First-principles data

r2SCAN gives SrFeN2 (#64) a maximum distance from Fe to its first-shell neighbors of 1.874 Å.

r2SCAN predicts that BaSrTi2O6 (#99) (+0.8% biaxial strain in the (001) plane) has a calculated bandgap energy of 2.17 eV. Experimentally, BaSrTi2O6 (alloy, Pm-3m) has a band gap of 3.46 eV (film, optical absorption edge).

vdW-DF2 predicts that LaClAt2 (R3m) has a direction-averaged hole mass mh (harmonic mean) of 0.572 mₑ.

MACE-MPA-0 (machine-learned potential) gives MgCu2-type ScAl2 a frequency of the lowest Γ-point optical mode (negative values denote imaginary frequencies) of 156.1 1/cm.

PBEsol gives Fe4PtNi (#191) (-1% biaxial strain in the (0001) plane) (remark: doubtful) a MCA energy (positive for easy-axis anisotropy) of -0.449 meV/atom and a MAE per unit volume (positive for easy-axis anisotropy) of -6.397 MJ/m³.

LDA gives HfPtCuIn (F-43m) a D(E) averaged from about 0.2 eV below to about 0.2 eV above EF of 0.350 states/eV per atom and a Fermi-surface average of vF of 4.760 10⁵ m/s.

PBEsol predicts that La3TaS7 (#63) has a calculated bandgap energy of 0.87 eV.

HSE06 gives KAuTeSe2 (#15) (remark: doubtful: it includes the strain energy of another functional's geometry) an enthalpy of formation of -0.49 eV atom⁻¹.

r2SCAN predicts that Hf4Mn (#72) has a total magnetic moment per atom of 0.27 μB/atom.

MACE-MPA-0 (machine-learned potential) predicts that Al8As3Sb5 (#160) (R3m order with 38% unlike pairs) has an E_rel (reference: R3m ordering, 25% unlike pairs) of -1.048 meV/atom.

r2SCAN+D3(BJ) predicts that Hf4ZrS8Te2 (#12) (at 1.5 GPa) has a maximum distance from Te to its first-shell neighbors of 2.852 Å and a ΔV/V of -5.710 %.

LDA gives MoPt (Pmma) (+1% uniaxial strain along [100], other dimensions held) a D(E) averaged from about 0.2 eV below to about 0.2 eV above EF of 0.767 states/eV per atom and a Fermi-surface average of vF of 3.668 10⁵ m/s.

PET-OMat-S (machine-learned potential) gives TiCoBi (F-43m) an enthalpy of formation of -0.29 eV atom⁻¹.

HSE06 gives 10H-ZnS (+1.5% shear strain between [11-20] and [1-100]) a calculated minimum direct band gap of 3.378 eV. When ZnS (sphalerite, F-43m) is measured, the band gap is 3.8 eV (p-type).

PET-OMAD-S (machine-learned potential) gives Al3B4N5As2 (#44) a volume per atom of 9.8 A^3/atom.

PBEsol+DMFT predicts that MnFe4Pd2Ni (#123) has a calculated bandgap energy of 0.00 eV.

r2SCAN+D3(BJ) gives Ti2Ta2Se7Te (#6) (on the lattice of Hf2Ta2Se7Te) a D(E) averaged from about 0.4 eV below to about 0.4 eV above EF of 0.477 states/eV per atom.

optB88-vdW predicts that W2MoSiC4 (#156) (P3m1 order with 10% unlike pairs) (remark: doubtful: it includes the strain energy of another functional's geometry) has an E_rel (reference: P3m1 ordering, 20% unlike pairs) of -34.93 meV/atom.

PET-OMat-S (machine-learned potential) gives TiMnCoSn (F-43m) a polycrystalline P-wave velocity of 5.920 km s⁻¹, a vt (polycrystal) of 3.431 km s⁻¹ and a ΘD (elastic) of 470.4 K.

vdW-DF3-opt1 predicts that Zr2MnSi2 (C2/m) has a D(E) averaged from about 0.2 eV below to about 0.2 eV above EF of 0.801 states/eV per atom.

LDA gives La2Cr2CSi2 (I4/mmm) (remark: without LO-TO splitting) a maximum zone-center phonon frequency (no LO-TO splitting) of 579 1/cm.

rMS-RPBEl gives Na2CuSbS4 (I-42m) (remark: doubtful) a direction-averaged hole mass mh (harmonic mean) of 0.958 mₑ.

PBEsol gives rock-salt TaC (Fm-3m) a D(E) averaged from about 0.2 eV below to about 0.2 eV above EF of 0.309 states/eV per atom and a Fermi-surface average of vF of 9.583 10⁵ m/s.

LAK gives Fe6GaIn (#123) a total magnetic moment per atom of 1.94 μB/atom.